First-principles data

r²SCAN+DMFT at 600 K, paramagnetic predicts that pyrophanite (MnTiO$_{3}$) (lattice parameters and atomic positions from r2SCAN+U) has a computed band gap of 3.1 eV. HISS gives hexagonal Ce$_{3}$Ga$_{3}$Ge$_{2}$O$_{10}$S$_{3}$ (space group No. 190) (at the r²SCAN equilibrium geometry) a computed band gap of 4.5 eV. G0W0@r²SCAN gives monoclinic NaH$_{3}$Se$_{2}$O$_{6}$ (space group No. 14) (at the r²SCAN equilibrium geometry) a computed band gap of 7.3 eV. Experimentally, it has an optical gap of 4.9 eV (single crystal, 298 K, approximate value, optical absorption edge). B3LYP gives stannite Cu$_{2}$CdSnSe$_{4}$ a computed band gap of 0.8 eV. Measurements on it find a band gap of 0.96 eV. PBE gives monoclinic Pb$_{5}$S$_{2}$I$_{6}$ (space group No. 12) a computed band gap of 1.9 eV. When it is measured, the optical gap is 2.0 eV (approximate value, reflection spectra). CAM-B3LYP gives SrZrO3 (space group Pnma) (on the r2SCAN structure) a computed band gap of 8.6 eV. PBE0 predicts that B1 SrS (r2SCAN+rVV10 optimized structure) has a computed band gap of 4.1 eV. Experiment gives it a band gap of 4.1 eV. optB86b-vdW predicts that orthorhombic Ba$_{2}$SiO$_{4}$ (space group No. 62) has a computed band gap of 5.0 eV. HSE06 predicts that orthorhombic HgCl$_{2}$ (space group No. 62) (remark: it relaxed far from the starting structure) has a computed band gap of 4.4 eV. Experiment gives it a band gap of 4.4 eV. LC-ωPBE gives 1T-ZrSe2 (space group P-3m1) (on the r2SCAN+rVV10 structure) a computed band gap of 5.3 eV. Experimentally, it has a band gap of 1.2 eV. optB86b-vdW gives beta-Ga$_{2}$O$_{3}$ (space group No. 12) a computed band gap of 2.2 eV. As measured, Ga2O3 (C2/m) has a band gap of 4.85 eV (300 K). r²SCAN0 predicts that orthorhombic Ba$_{2}$BiFeS$_{5}$ (space group No. 62) has a computed band gap of 3.3 eV. When Ba2BiFeS5 (Pnma) is measured, the band gap is 1.28 eV (orthorhombic Pnma, powder, UV-vis-NIR absorption). HSE06 predicts that orthorhombic Tl$_{2}$Cu$_{2}$SnS$_{4}$ (space group No. 72) (at the r²SCAN equilibrium geometry) has a computed band gap of 1.1 eV. Experiment gives it a band gap of 1.4 eV (powder). PBE0 gives wurtzite ZnO (space group No. 186) (at the r²SCAN equilibrium geometry) a computed band gap of 3.2 eV. As measured, ZnO (P63mc) has a band gap of 3.3 eV (298 K). optB86b-vdW gives monoclinic B3KO9Zn4 (space group P2/c) a computed band gap of 2.9 eV. G0W0@HSE06 gives CaAlSiN3 (space group Cc) (on the r2SCAN structure) a computed band gap of 5.9 eV. As measured, CaAlSiN3 (Cmc21) has an optical gap of 5.3 eV (powder, absorption edge, approximate, diffuse reflection).